[AM05] trigonal HfZrCrN3 (hafnium zirconium chromium nitride) in P3m1 (remark: not the ground state): total magnetic moment per atom = 0.31 Bohr magnetons per atom
[PBEsol] cubic MnFeIn4O8 (manganese iron indium oxide) in F-43m, +1% equibiaxial strain in (001) (remark: not the ground state): total magnetic moment per atom = 0.65 Bohr magnetons per atom
[PBE+U] tetragonal EuZn2GaGe (europium zinc gallium germanide) in P4/nmm: total magnetic moment per atom = 1.40 Bohr magnetons per atom
[r2SCAN] tetragonal CrMoC2 (chromium molybdenum carbide) in P4/mmm: total magnetic moment per atom = 0.50 Bohr magnetons per atom
[PBEsol] tetragonal intermetallic Mn2ZnAl in P4/mmm, shear strain of +0.75% between the [110] and [001] directions: total magnetic moment per atom = 1.25 Bohr magnetons per atom
[HSEsol] tetragonal Sr2MnNiO6 (strontium manganese nickel oxide) in P4/mmm (remark: doubtful): total magnetic moment per atom = 0.37 Bohr magnetons per atom
[PBE0] inverse Heusler Mn2CoAl in F-43m (remark: doubtful): total magnetic moment per atom = 0.50 Bohr magnetons per atom [measured: saturation moment per atom = 0.515 μB (polycrystal, 5 K, SQUID VSM magnetisation)]
[rev-vdW-DF2] cubic Ta3VC4 (tantalum vanadium carbide) in Pm-3m, at the lattice parameters of Hf3VC4 (remark: doubtful): total magnetic moment per atom = 0.04 Bohr magnetons per atom
[LDA] monoclinic intermetallic Fe3Pt2Ni5 in C2/m, +1.5% equibiaxial strain in (001): total magnetic moment per atom = 1.21 Bohr magnetons per atom
[PBE+U] monoclinic Sr2CoNi2F10 (strontium cobalt nickel fluoride) in C2/m: total magnetic moment per atom = 0.00 Bohr magnetons per atom
[PBE+U] trigonal BLaMnO5 in P3_1: total magnetic moment per atom = 0.38 Bohr magnetons per atom
[r2SCAN+rVV10] trigonal CoH2O2 in P-3m1, -0.8% equibiaxial strain in (0001): total magnetic moment per atom = 0.60 Bohr magnetons per atom
[PBEsol] orthorhombic intermetallic MnCoPtNi in Pmmm, -2.25% (100) biaxial strain, out-of-plane dimension fixed (remark: doubtful): total magnetic moment per atom = 1.04 Bohr magnetons per atom
[r2SCAN+rVV10] ScBiFe2O6 in R3 (remark: not the ground state): total magnetic moment per atom = 1.00 Bohr magnetons per atom
[LDA] rhombohedral V2Te3 (vanadium telluride) in R-3: total magnetic moment per atom = 0.76 Bohr magnetons per atom
[PBE] orthorhombic Sr3VP3 (strontium vanadium phosphide) in Cmce: total magnetic moment per atom = 0.14 Bohr magnetons per atom